formula, space group, functional, mean atomic volume [A^3/atom], experimental value
tetragonal Al₂SiO₅, "I4₁/amd, No. 141", r²SCAN, 10, Al2SiO5 (P-1): volume = 9.13 Å³/atom (diffraction)